1. GaAlO$_{3}$ (gallium aluminum oxide) [Cm, #8]: PW91 calculated band gap E$_{g}$ 3.01 eV; vs experiment: GaAlO3 (alloy, R-3c): band gap 6.45 eV (film, XPS energy-loss onset)
2. fresnoite-type Ba$_{2}$VSi$_{2}$O$_{8}$: PBE+U net magnetization 0.08 μB per atom
3. PtSn4-type IrSn$_{4}$, -1.5% biaxial strain parallel to (001): DFT (PBEsol) average in-plane normal stress (+ tensile, − compressive) -2.636 GPa
4. HfZr$_{5}$N$_{6}$ (hafnium zirconium nitride) [P$\bar{6}$m2, #187], +1.2% biaxial strain parallel to (11$\bar{2}$0): DFT (PBE) ε$_{⊥}$ (normal to the (11$\bar{2}$0) plane) -0.619 %
5. W$_{2}$MoS$_{6}$ (tungsten molybdenum sulfide), two-dimensional crystal, uniaxially strained by +2.4% along a shortest lattice vector: HSE03 VBM depth below vacuum 6.12 eV
6. Fe$_{4}$Co intermetallic [R$\bar{3}$m, #166]: DFT (PBE) spin polarisation in the vicinity of the Fermi level -5.96 %, largest local magnetic moment (spin contribution) 2.585 μB
7. CuInP2Se6, sheet, +2% uniaxial strain along a shortest lattice vector, other dimensions held: DFT (PBEsol) mean nearest-neighbour distance 2.304 Å, vertical height h between the lowest and highest atoms 3.361 Å, minimum distance from Se to its nearest neighbors 2.209 Å, largest Se–ligand distance in the first coordination shell 2.214 Å
8. Sr6SiGeO2 [Imm2]: HSE06@PBE calculated direct band gap 0.642 eV
9. ScPb$_{2}$NbO$_{6}$ (scandium lead niobium oxide) [Amm2, #38]: DFT (r2SCAN) volumetric mass density 7.688 g/cc, mean nearest-neighbour distance 2.033 Å, a 8.062 Å, unit-cell parameter b 5.842 Å, c lattice constant 5.947 Å, mean bond length between the Nb site and its 6 nearest neighbours 2.049 Å
10. CsRbSnCl$_{6}$ (cesium rubidium tin chloride) [F$\bar{4}$3m, #216]: DFT (PBE) ΔE$_{f}$ -1.55 eV per atom
11. HfSn2 [P6222], +1.2% biaxial strain in the (0001) plane: DFT (r2SCAN) V/N 22.7 A^3/atom
12. MgCl$_{2}$ (magnesium chloride) [P6$_{3}$/mmc, #194]: HSE06@PBE calculated direct band gap 5.361 eV; vs experiment: MgCl2 (R-3m): band gap 9.2 eV